Computed values

DFT (PBEsol) gives Ag₃In₂Ni₃ (R3m, no. 160) (at a pressure of 3 GPa) a volume per atom of 15 Å3/atom.

HSE06@PBE predicts that rutile MgF2 (P42/mnm) has a calculated band gap of 9.3 eV. In the lab, it shows a band gap of 12.4 eV (reflectance).

r2SCAN+D3(BJ) predicts that ordered Sb₂S₁.₅Se₁.₅ (Pm, no. 6) (+1% strain applied along the [010] axis) has a calculated band gap of 1.1 eV. Experimentally, Sb2S1.5Se1.5 (alloy, Pnma) has a band gap of 1.33 eV (nanostructure, optical absorption).

MACE-MPA-0 (machine-learned potential) gives N₂TaTi (P6̄, no. 174) (biaxially strained by +1.5% in the (0001) plane, cell otherwise fixed) an elastic strain energy of 8.843 meV/atom and an average in-plane stress (tensile positive) of 8.328 GPa.

r2SCANh gives CuAu-I ordered InGaAs2 (P-4m2) a calculated band gap of 0.5 eV. When Ga0.5In0.5As (alloy) is measured, the band gap is 0.8 eV (polycrystal, 100 K, direct, n = 5e16 to 2.5e18 cm-3, photoconductivity).

revPBE predicts that AlAs₃Ga₂ (Imm2, no. 44) (-2% (001) biaxial strain) has a calculated band gap of 1.2 eV.

DFT (PBEsol) predicts that Li₂O₂Pd (Immm, no. 71) (-0.75% strain applied along the [010] axis) has a longest Li bond length in the first coordination shell of 2.042 Å and a strain averaged over the two transverse directions of 0.145 %.

DFT (PBE) predicts that AlCCrTi (P6̄m2, no. 187) (P3m1 ordering, 0% unlike pairs) (remark: doubtful: it includes the strain energy of another functional's geometry) has an energy difference ΔE with respect to the P63mc ordered configuration of 29.14 meV/atom.

hybrid DFT (HSE06) gives ordered Hg₀.₅Zn₀.₅Se (P3m1, no. 156) (+1.6% (101̄0) biaxial strain) a calculated smallest valence-to-conduction band gap at the same k-point of 0.621 eV.

WC gives Pt2Mo-type Ni₂V (+1.5% (010) biaxial strain) a density of states within about 0.2 eV of the Fermi energy of 0.868 states/eV per atom and an average band velocity magnitude at EF of 3.332 10⁵ m/s.

DFT (PBEsol) predicts that Ge₂N₄Si (R3m, no. 160) (+3% (112̄0) biaxial strain) has a volume per atom of 10 Å3/atom.

DFT (r2SCAN) gives NTi a formation energy per atom of -2.0 eV atom⁻¹. Experimentally, it has a formation enthalpy of -338 kJ/mol (fcc).

DFT (PBE) predicts that MoO₆Sr₂Ti (I4/m, no. 87) (uniaxial strain ∥ [100]: -4.5%, transverse dimensions constant) (remark: doubtful) has a largest on-site spin moment of 0.000 μ_B and an elastic strain energy of 24.76 meV/atom.

DFT-LDA gives InBP2 (R3m) (-1.2% biaxial strain in the (0001) plane) a density of states within about 0.2 eV of the Fermi energy of 0.157 states/eV per atom, an average band velocity magnitude at EF of 4.202 10⁵ m/s and an average in-plane stress (tensile positive) of -1.622 GPa.

DFT (PBEsol) gives Ti4CN3 (C2/m) a calculated band gap of 0.0 eV.

DFT (r2SCAN) gives B₂Co₂FeNi (Cm, no. 8) (+3.6% shear deformation between [010] and [100]) a net magnetic moment μ of 0.9 μ_B/atom.